DFT results

Calculations on La2ScYO6 (#14) with DFT (PBEsol) yield a mean distance from the Y site to its 6 nearest neighbours of 2.235 Å.

With DFT (PBEsol), we obtain for simple cubic tin a volume of 28 Å³ per atom. Experimentally, Sn (I41/amd) has a volume of 27.05 Å³/atom (diffraction).

With DFT (PBE), we obtain for ordered Zn0.5Cd0.5WO4 (#3) (under uniaxial strain of -0.8% in the [100] direction) (remark: doubtful) a mean electron effective mass of 1.72 electron masses.

Calculations on CSi3O8 (#5) with DFT (PBE) yield a density of 2.534 g/cm³, a mean distance to the nearest neighbour of 1.529 Å, a lattice constant a of 6.666 Å, a lattice constant b of 6.660 Å, a lattice constant c of 6.622 Å and a β of the conventional cell of 90.30 °.